At the LDA level, monoclinic AgMnO₂ [C2/m] ((100) plane strained biaxially by +1%) (remark: not the ground state) shows a net magnetization of 1.0 μB per atom.
According to PET-OMAD-S (machine-learned potential), tetragonal CdVPd₂ [P4/mmm] (remark: without LO-TO splitting) has a highest optical phonon frequency at Γ of 253 cm-1.
At the M08-SO level, rhombohedral ordered Cd₀.₇₅Mg₀.₂₅S₀.₅Te₀.₅ [R3m] shows a theoretical VBM–CBM gap of 2.4 eV.
According to PBEsol, tetragonal ordered Cs₀.₅Rb₀.₅CaAs [P4mm] (in the CsRbCa₂P₂ lattice) has a theoretical direct band gap of 1.709 eV.
In experiments on SO2 (Aea2) at ambient pressure, the volume is 18.45 Å³/atom (143 K, diffraction). According to rVV10, triclinic SO₂ [P1] (1 GPa) has a volume of 16 A^3/atom.
At the r2SCAN+D3(BJ) level, orthorhombic IF [Cmcm] shows a frequency of the highest optical mode at Γ in the computed cell of 464.3 cm-1.
At the MGGAC level, monoclinic ordered AuAlS₁.₅Se₀.₅ [C2] shows a theoretical VBM–CBM gap of 2.5 eV.
At the LDA level, AlSiCN [P3m1] shows an εs of 10.